Simulation summary

According to TPSS, fluorite-type LaH2 (Fm-3m) (started as fluorite) has a density of states N(E) averaged over approximately EF ± 0.2 eV of 0.296 states/eV per atom and a ⟨vF⟩ of 5.417 10⁵ m/s.
At the PBE level, ZrReS₄ (No. 187) (at 2 gigapascals) shows a density of states N(E) averaged over approximately EF ± 0.2 eV of 0.617 states/eV per atom.
According to r2SCAN, PtCoNi6 (R-3m) has a density of states N(E) averaged over approximately EF ± 0.2 eV of 1.004 states/eV per atom, a near-EF spin polarization of -70.76 % and a highest spin moment of any atom of 2.129 μB.
At the PBE level, manganese (Mn) (No. 229) (remark: not the ground state) shows a density of states N(E) averaged over approximately EF ± 0.2 eV of 2.045 states/eV per atom, a ⟨vF⟩ of 2.579 10⁵ m/s, a near-EF spin polarization of 56.48 %, an isotropic shear modulus μ (Hill approximation) of 56.88 GPa, a VRH Young's modulus of 158.3 GPa and a c11 of 259.2 GPa. As measured, Mn (I-43m) has a shear modulus of 76 GPa. As measured, Mn (cubic) has a Young's modulus of 198 GPa.
At the WC level, Mn₃HgSeSTe₂ (No. 156) (remark: doubtful) shows a density of states N(E) averaged over approximately EF ± 0.2 eV of 0.270 states/eV per atom and a near-EF spin polarization of -43.03 %.
At the PBEsol+SOC level, alpha-scandium shows a density of states N(E) averaged over approximately EF ± 0.2 eV of 1.913 states/eV per atom and a ⟨vF⟩ of 2.447 10⁵ m/s.
At the r²SCAN+rVV10 level, titanium trialuminide (TiAl₃) (No. 139) (at the lattice parameters of ZrAl₃) shows a density of states N(E) averaged over approximately EF ± 0.2 eV of 0.342 states/eV per atom.
According to PBEsol, LaCuSi (No. 194) (remark: doubtful) has a density of states N(E) averaged over approximately EF ± 0.2 eV of 0.460 states/eV per atom.
According to PBEsol, Fe₃Li₃Se₄ (No. 8) (-4.5% biaxial strain in (001), no Poisson relaxation) has a density of states N(E) averaged over approximately EF ± 0.2 eV of 0.710 states/eV per atom, a near-EF spin polarization of -14.72 %, a highest spin moment of any atom of 2.458 μB, an elastic strain energy of 33.20 meV per atom and an average in-plane stress (tensile positive) of -7.406 GPa.
According to PBE, Li2InPb (Fm-3m) (+1% biaxial strain in the (001) plane) (remark: doubtful: the k-mesh, or the interpolation on it, may be too coarse) has a density of states N(E) averaged over approximately EF ± 0.2 eV of 0.360 states/eV per atom and a ⟨vF⟩ of 11.09 10⁵ m/s.
At the LDA (VWN) level, TiMoS₃Se (No. 156) (ε_[112̄0] = -1.5%, uniaxial) shows a density of states N(E) averaged over approximately EF ± 0.2 eV of 0.237 states/eV per atom.
At the LDA+SOC level, ordered Ga₀.₅In₀.₅As (No. 123) shows a density of states N(E) averaged over approximately EF ± 0.2 eV of 0.385 states/eV per atom and a ⟨vF⟩ of 8.932 10⁵ m/s.
According to vdW-DF-cx, ZrTi₂VC₄ (No. 47) (-3.6% equibiaxial strain in (001)) has a density of states N(E) averaged over approximately EF ± 0.2 eV of 0.297 states/eV per atom, an elastic strain energy of 51.47 meV per atom and an average in-plane stress (tensile positive) of -23.40 GPa.
According to PBE+D3(BJ), TaMoS₂Te₂ (No. 187) has a density of states N(E) averaged over approximately EF ± 0.2 eV of 0.584 states/eV per atom.
At the rVV10 level, W₇Ru (No. 115) (remark: doubtful) shows a density of states N(E) averaged over approximately EF ± 0.2 eV of 0.733 states/eV per atom.
At the PBEsol level, Cs₂AuBiBr₆ (No. 123) (at 4 gigapascals) (remark: doubtful) shows a density of states N(E) averaged over approximately EF ± 0.2 eV of 0.151 states/eV per atom.
According to LDA, MoWN2 (P-3m1) (-3.6% uniaxial strain along [0001]) has a density of states N(E) averaged over approximately EF ± 0.2 eV of 0.425 states/eV per atom and a ⟨vF⟩ of 7.259 10⁵ m/s.
According to optB88-vdW, Li2MgSnGe2 (R3m) (-0.8% biaxial strain in the (0001) plane) has a density of states N(E) averaged over approximately EF ± 0.2 eV of 0.148 states/eV per atom.
At the revPBE level, NiCuAl₂ (No. 123) (+2% equibiaxial strain in (001)) shows a density of states N(E) averaged over approximately EF ± 0.2 eV of 0.262 states/eV per atom.
At the PBE level, CuGa₂ (No. 38) (at 1.5 gigapascals) (remark: doubtful) shows a density of states N(E) averaged over approximately EF ± 0.2 eV of 0.321 states/eV per atom.
At the r2SCAN level, ordered ZrGe₀.₇₅Sn₀.₂₅ (No. 156) (-1.2% equibiaxial strain in (0001)) shows a density of states N(E) averaged over approximately EF ± 0.2 eV of 0.531 states/eV per atom.
At the PBEsol level, W₂MoGeSi₅ (No. 8) (+2% equibiaxial strain in (001)) shows a density of states N(E) averaged over approximately EF ± 0.2 eV of 0.123 states/eV per atom, an elastic strain energy of 17.90 meV per atom and an average in-plane stress (tensile positive) of 10.05 GPa.
At the SCAN level, Co₃Pd₃Sb₂ (No. 99) shows a density of states N(E) averaged over approximately EF ± 0.2 eV of 0.588 states/eV per atom, a near-EF spin polarization of -15.52 % and a highest spin moment of any atom of 1.839 μB.
According to LAK, lead iron tantalate (Pb₂FeTaO₆) (No. 123) has a density of states N(E) averaged over approximately EF ± 0.2 eV of 0.047 states/eV per atom, a near-EF spin polarization of -32.87 % and a highest spin moment of any atom of 4.178 μB. Experimentally, Pb2FeTaO6 (alloy, R3m) has an ordered moment of 3.08 μB (for Fe, 10 K, neutron powder diffraction).